Simulation summary

Calculations on Al2Se3 (Cc) with DFT (r2SCAN) yield a formation energy from the elements of -1.0 eV/atom. In the lab, it shows a formation enthalpy of -569 kJ/mol (298 K, thermochemical tables).

Calculations on HgBa5 (C2/m) with DFT (r2SCAN) yield a formation energy from the elements of -0.2 eV/atom.

With r²SCAN+U+rVV10, we obtain for Cr2CuO4 (I41/amd) a formation energy from the elements of -1.9 eV/atom. When Cr2CuO4 (I41/amd) is measured, the formation enthalpy is -1293 kJ/mol (298 K).

Calculations on BaAgSeF (P4/nmm) with DFT (r2SCAN) yield a formation energy from the elements of -2.3 eV/atom.

Calculations on GaFeMn6N2 (Fm-3m) with DFT (r2SCAN) yield a formation energy from the elements of -0.3 eV/atom.

With r²SCAN+rVV10, we obtain for TaSnS2 (P63/mmc) a formation energy from the elements of -1.0 eV/atom.

With r²SCAN+rVV10, we obtain for Cd2HgTe2S (Cmc21) a formation energy from the elements of -0.4 eV/atom.

Calculations on Al2CoZr6 (P-62m) with DFT (r2SCAN) yield a formation energy from the elements of -0.3 eV/atom.

With r²SCAN+U, we obtain for Mn4Cu3SrO12 (Im-3) a formation energy from the elements of -1.7 eV/atom.

With DFT (r2SCAN), we obtain for InHf3N (Cmcm) a formation energy from the elements of -1.0 eV/atom.

With rev-vdW-DF2, we obtain for SiAs4Te7 (P-3m1) a formation energy from the elements of 0.0 eV/atom.

Calculations on Al2La3O7 (I4/mmm) with DFT (r2SCAN) yield a formation energy from the elements of -3.5 eV/atom.

Calculations on Sc2MnO4 (Fd-3m) with hybrid DFT (HSE06) yield a formation energy from the elements of -3.2 eV/atom.

Calculations on Mn3Mo3B8 (Pmm2) with DFT (r2SCAN) yield a formation energy from the elements of -0.4 eV/atom.

Calculations on Co2KSe3 (Cmcm) with r²SCANh yield a formation energy from the elements of -0.6 eV/atom.

Calculations on Y2O2S (I4/mmm) with DFT (r2SCAN) yield a formation energy from the elements of -3.4 eV/atom.